rhombohedral Pb₂Ge₂STe₃ (space group No. 160), +3.6% biaxial strain in the (0001) plane by r²SCAN => average volume per atom 30.6 A^3/atom
cubic Rb₂HgSe (space group No. 225) by mBEEF => average volume per atom 37.3 A^3/atom
Ge3Si7 (space group I-4m2) by r²SCAN => softest optical mode frequency at q = 0 (negative if unstable) 82.86 cm^-1
cubic NbOsSb (space group No. 216) by r²SCAN => average electron effective mass 0.30 m_0
CaIn2Se4 (space group I422) by HSE06 => calculated lowest direct band-gap energy E_dir 2.534 eV
monoclinic In₂Al₄AsP₃Sb₂ (space group No. 5) by r²SCAN (remark: without LO-TO splitting) => highest Γ-point phonon frequency 393 cm^-1
rhombohedral lutetium sulfide (Lu₂S₃) (space group No. 148) by PBEsol (remark: without LO-TO splitting) => highest Γ-point phonon frequency 343 cm^-1; vs expt.: Lu2S3 (R-3c): highest zone-centre phonon 312 cm⁻¹ (doped, highest Raman peak)
tetragonal VNi₂Si₂ (space group No. 139), on the lattice of TaNi2Si2 by HSE12s => total magnetic moment per atom 0.26 Bohr magnetons per atom
trigonal In₂Ga₄As₃Sb₃ (space group No. 156) by r²SCAN => average volume per atom 27.7 A^3/atom
rhombohedral Mg₃ZnGe₂O₈ (space group No. 166) by rigid-ion Morse (force field) => G_VRH 86.42 GPa, Young's modulus (Voigt–Reuss–Hill average) 222.3 GPa, C11 298.4 GPa, C12 117.9 GPa, C13 102.4 GPa, C33 316.8 GPa
rhombohedral Ti₃Cd₂ (space group No. 166), on the lattice of Ti3Al2 by PBEsol+SOC => density of states within about 0.2 eV of the Fermi energy 1.098 states/eV per atom, max. atomic spin moment m_s 0.674 μB, magnitude of the largest atomic orbital magnetic moment 0.011 μB
orthorhombic Ir₂RhCu (space group No. 25) by PET-OMat-S (machine-learned potential) => G_VRH 120.5 GPa, Young's modulus (Voigt–Reuss–Hill average) 312.8 GPa, Poisson's ratio (Voigt–Reuss–Hill average) 0.298, longitudinal wave speed c_L in a polycrystal 5.026 km s⁻¹, S-wave velocity of the polycrystalline material 2.697 km s⁻¹, θ_D from elastic constants 373.8 K
tetragonal Nb₄C₃ (space group No. 139), on the lattice of W4C3 by PBEsol => phonon-induced electrical resistivity parallel to the basal plane at 300 K 24.80 μΩ cm, c-axis electron-phonon resistivity at 300 K 64.83 μΩ cm, electron-phonon interaction constant lambda 0.582, conduction-electron mean free path at 300 K 5.334 nm
SrPtGe3 (space group I4mm) by PBEsol => average volume per atom 20.2 A^3/atom
rhombohedral CaZrN₂ (space group No. 166), -0.5% biaxial strain in the (0001) plane by PBEsol => calculated lowest direct band-gap energy E_dir 0.945 eV
LiVCoAl (space group F-43m) by PET-OMat-S+D3(BJ) (machine-learned potential) => average volume per atom 11.5 A^3/atom
tetragonal SrPbWMoO₈ (space group No. 82), on the lattice of BaSrWMoO8 by PET-OMat-S (machine-learned potential) (remark: without LO-TO splitting) => highest Γ-point phonon frequency 849 cm^-1
monoclinic Nb₂AsP (space group No. 7), +5.4% shear strain between [100] and [010] by PET-OMat-S+D3(BJ) (machine-learned potential) => strain energy E_s 10.49 meV/atom, tangential stress 3.834 GPa
cubic TiPd₇ (space group No. 225), +1.5% biaxial strain in the (001) plane by GFN1-xTB (tight binding) (remark: without LO-TO splitting) => highest Γ-point phonon frequency 208 cm^-1
trigonal Sc₆Sn₂O (space group No. 164) by r2SCAN+rVV10 => average volume per atom 19.6 A^3/atom
hexagonal Hf₃W₃Ge₂Si (space group No. 189) by r²SCAN => density of states within about 0.2 eV of the Fermi energy 0.891 states/eV per atom
orthorhombic MoAl (space group No. 51) by vdW-DF3-opt1 => calculated band gap 0.00 eV
Li2RbPSe2S2 (space group Fmm2) by r²SCAN => calculated band gap 2.27 eV
orthorhombic LaYPt₂ (space group No. 38) by SevenNet-0 (machine-learned potential) => softest optical mode frequency at q = 0 (negative if unstable) 52.88 cm^-1
monoclinic LuScTi₂O₇ (space group No. 5) by PBEsol => average volume per atom 13.5 A^3/atom
rhombohedral AuSn₂ (space group No. 166), +2.25% shear strain between [11-20] and [0001] by PET-OMat-S (machine-learned potential) => strain energy E_s 0.124 meV/atom, tangential stress 0.069 GPa
trigonal Sn₃S₅Te (space group No. 157) by r2SCAN+rVV10 => average electron effective mass 0.40 m_0
hexagonal NbGe (space group No. 194) by PBEsol+DMFT => calculated band gap 0.00 eV
Cs2SrCaH6 (space group Fm-3m) by PET-MAD-S 1.6 (machine-learned potential) => longitudinal wave speed c_L in a polycrystal 3.816 km s⁻¹, S-wave velocity of the polycrystalline material 2.431 km s⁻¹, θ_D from elastic constants 287.7 K
Y6ZnAg (space group I4/mmm) by LDA => density of states within about 0.4 eV of the Fermi energy 1.377 states/eV per atom
triclinic ZnGa₂STe₂Se (space group No. 1), +1.6% biaxial strain in the (100) plane, other dimensions held by r2SCAN0 => calculated lowest direct band-gap energy E_dir 2.659 eV
HfZr4 (space group Immm), -2% biaxial strain in the (010) plane by r²SCAN => maximum distance from Zr to its first-shell neighbors 3.315 Å, relative change in the (010) interplanar spacing 1.317 %